{"compound": "Bi2Te2S", "space_group": "P-1", "system": "neutral Te-on-Bi antisite (6-fold site), 30-atom cell, from the pure elements", "method": "r2SCAN", "remark": "doubtful: it includes the strain energy of another functional's geometry", "formation enthalpy [eV]": 0.80}
{"compound": "InAl₄PAs₄", "space_group": "No. 8", "method": "HSE06", "computed band gap [eV]": 1.98}
{"compound": "ordered Sn₀.₃₇₅Ge₀.₂₅Si₀.₃₇₅", "space_group": "No. 25", "system": "neutral Cu in an interstitial position, 32-atom simulation cell, with respect to the elemental phases", "method": "HSE06", "remark": "doubtful: it includes the strain energy of another functional's geometry", "formation enthalpy [eV]": 1.46}
{"compound": "MgYIn", "space_group": "No. 157", "system": "Mn at the Mg position, 1 out of 9", "method": "PBEsol", "N(E) within ~0.4 eV of EF [states/eV per atom]": 0.433, "degree of spin polarisation around EF [%]": -22.22, "net magnetic moment of the simulation cell (spin only) [Bohr magnetons]": 4.567, "largest atomic spin magnetic moment [Bohr magnetons]": 3.893}
{"compound": "Rh₂Au₃Zn₄", "space_group": "No. 164", "system": "(112̄0)-oriented surface, d_slab = 8.6 Å", "method": "r2SCAN", "average nearest-neighbor distance [Å]": 2.576, "vertical distance between the film's topmost and bottommost nuclei [Å]": 6.728, "smallest interatomic separation [Å]": 2.520}
{"compound": "MnAu₃", "system": "film, in (100) orientation,, thickness of about 8 Å, with substitution of the outermost Au by Ag", "method": "HSE06", "N(E) within ~0.2 eV of EF [states/eV per atom]": 0.358, "largest atomic spin magnetic moment [Bohr magnetons]": 4.566}
{"compound": "Ba₃NiRu₂Ir₃Sb₅As", "space_group": "No. 1", "method": "r2SCAN", "crystal density [g/cm^3]": 8.796, "average nearest-neighbor distance [Å]": 2.705, "cell length a [Å]": 6.115, "cell length b [Å]": 7.284, "lattice constant c [Å]": 9.524, "avg. distance from As to its 4 NNs [Å]": 2.415}
{"compound": "Pt4CuGa", "space_group": "C2/m", "system": "(100) surface, 11.0 Å film", "method": "r2SCAN", "N(E) within ~0.2 eV of EF [states/eV per atom]": 0.644}
{"compound": "BaSrGeO4", "space_group": "P21/m", "system": "neutral Ba interstitial, 28-atom cell, from the pure elements", "method": "TM", "remark": "doubtful: it includes the strain energy of another functional's geometry", "formation enthalpy [eV]": 0.77}
{"compound": "MgCdZnSe₃", "space_group": "No. 44", "method": "PBEsol", "cell length a [Å]": 4.146, "cell length b [Å]": 4.154, "lattice constant c [Å]": 17.74}
{"compound": "wurtzite indium(III) phosphide", "space_group": "No. 186", "method": "r2SCAN", "computed max. energy gap near EF [eV]": 1.098, "computed HOMO-LUMO energy gap ΔEHL [eV]": 1.098, "expt.": "InP (P63mc): band gap 1.42 eV (nanostructure, 300 K, photoluminescence)"}
{"compound": "Zr₂Ru₃PdSi₃", "space_group": "No. 38", "system": "(010)-oriented surface, d_slab = 16.3 Å", "method": "r²SCAN+D3(BJ)", "N(E) within ~0.2 eV of EF [states/eV per atom]": 0.511}
{"compound": "Cs₃AgF₄", "space_group": "No. 71", "system": "neutral Cs vacancy (8-fold site), 32-atom simulation cell, with respect to the elemental phases", "method": "SevenNet-l3i5 (machine-learned potential)", "formation enthalpy [eV]": 3.41}
{"compound": "CaYPd6", "space_group": "P-6m2", "method": "HISS", "N(E) within ~0.4 eV of EF [states/eV per atom]": 0.240}
{"compound": "ordered Sn₀.₅Ge₀.₂₅Si₀.₂₅", "space_group": "No. 11", "system": "(010)-oriented surface, 4.3-Å-thick slab passivated with hydrogen", "method": "HSE06", "E_vac − E_CBM [eV]": 2.85}
{"compound": "MnNi₄Si₂Ge₄", "space_group": "No. 121", "method": "r2SCAN", "N(E) within ~0.4 eV of EF [states/eV per atom]": 0.380, "degree of spin polarisation around EF [%]": -11.29, "largest atomic spin magnetic moment [Bohr magnetons]": 4.189, "mixing energy relative to MnNi₄Ge₆ and MnNi₄Si₆ in the I4̄2m structure [meV/atom]": -1.573}